When ordered W0.75Mo0.25S2 [Imm2, no. 44] ((010)-plane biaxial strain: -0.8%) is calculated with GFN1-xTB (tight binding), the calculated Eg^dir is 1.842 eV. In experiments on W0.75Mo0.25S2 (alloy, P63/mmc), the optical gap is 1.9 eV (1 layer, reflectance contrast at room temperature).

We ran PBEsol on Al2Ga3AsSb4 [Cm, no. 8] ((001) plane strained biaxially by -3%, remaining dimensions unchanged) and found that its calculated Eg^dir is 0.672 eV.